Q: What does PBEsol give for Mn2CoPdGe2 [No. 187]?
A: The ρ_calc is 8.969 g/cm³, the average nearest-neighbor distance is 2.428 Å, the unit-cell edge length a is 4.149 Å, the unit-cell edge length c is 5.222 Å and the average nearest-neighbor distance at the 11-coordinate Pd site is 2.632 Å.

Q: What does PBEsol give for In2GaAlAs4 [No. 25]?
A: The ρ_calc is 5.122 g/cm³, the average nearest-neighbor distance is 2.511 Å, the unit-cell edge length a is 4.154 Å, the unit-cell parameter b is 8.309 Å, the unit-cell edge length c is 5.880 Å and the average nearest-neighbor distance at the 4-coordinate As site is 2.547 Å.

Task: estimate the r2SCAN result for Hf3GeO8 [No. 215].
Answer: ρ_calc 9.568 g/cm³, average nearest-neighbor distance 1.954 Å, unit-cell edge length a 5.036 Å and average nearest-neighbor distance at the 4-coordinate Ge site 1.782 Å

Task: estimate the r2SCAN result for ordered HgTe0.5S0.5 [No. 123].
Answer: ρ_calc 9.326 g/cm³, average nearest-neighbor distance 2.915 Å, unit-cell edge length a 4.123 Å, unit-cell edge length c 5.874 Å and average nearest-neighbor distance at the 6-coordinate Hg site 2.923 Å

Task: estimate the PBEsol result for ordered AlAs0.5Sb0.5 [No. 115].
Answer: ρ_calc 4.020 g/cm³, average nearest-neighbor distance 2.531 Å, unit-cell edge length a 4.183 Å, unit-cell edge length c 5.917 Å and average nearest-neighbor distance at the 4-coordinate Al site 2.563 Å

Task: estimate the PBE+D3(BJ) result for CuInO2 [P4mm].
Answer: ρ_calc 7.190 g/cm³, average nearest-neighbor distance 2.074 Å, unit-cell edge length a 3.959 Å, unit-cell edge length c 3.099 Å and average nearest-neighbor distance at the 4-coordinate In site 2.338 Å

Task: estimate the PBE result for lead metasilicate [No. 155].
Answer: ρ_calc 7.791 g/cm³, average nearest-neighbor distance 1.965 Å, unit-cell edge length a 5.575 Å, unit-cell edge length c 13.46 Å and average nearest-neighbor distance at the 6-coordinate Si site 1.881 Å
As measured, PbSiO3 (monoclinic, P2/c) has a density of 6.49 g/cm³ (293 K).

Task: estimate the r2SCAN result for cadmium phosphide [No. 224].
Answer: ρ_calc 5.561 g/cm³, average nearest-neighbor distance 2.685 Å, unit-cell edge length a 6.200 Å and average nearest-neighbor distance at the 4-coordinate Cd site 2.685 Å
Experiment gives it a = 6.06 Å (diffraction). Experiment gives Cd3P2 (tetragonal Zn3P2 type, P42/nmc) a density of 5.6 g/cm³ (X-ray).

Q: What does PBEsol give for Y2Al3N5 [R-3m]?
A: The ρ_calc is 5.112 g/cm³, the average nearest-neighbor distance is 2.163 Å, the unit-cell edge length a is 3.127 Å, the unit-cell edge length c is 37.83 Å and the average nearest-neighbor distance at the 6-coordinate Al site is 2.128 Å.

Q: What does r2SCAN give for BaAlSn [No. 187]?
A: The ρ_calc is 4.819 g/cm³, the average nearest-neighbor distance is 3.034 Å, the unit-cell edge length a is 4.641 Å, the unit-cell edge length c is 5.228 Å and the average nearest-neighbor distance at the 3-coordinate Sn site is 2.680 Å.

Q: What does r2SCAN give for Hf3MoN4 [Imm2]?
A: The ρ_calc is 12.85 g/cm³, the average nearest-neighbor distance is 2.217 Å, the unit-cell edge length a is 3.051 Å, the unit-cell parameter b is 11.04 Å, the unit-cell edge length c is 5.273 Å and the average nearest-neighbor distance at the 6-coordinate Mo site is 2.207 Å.

Task: estimate the PBE+D3(BJ) result for Sc2HgO2Te2 [No. 160].
Answer: ρ_calc 6.291 g/cm³, average nearest-neighbor distance 2.372 Å, unit-cell edge length a 3.587 Å, unit-cell edge length c 41.04 Å and first-shell ⟨d⟩ at the O site 2.278 Å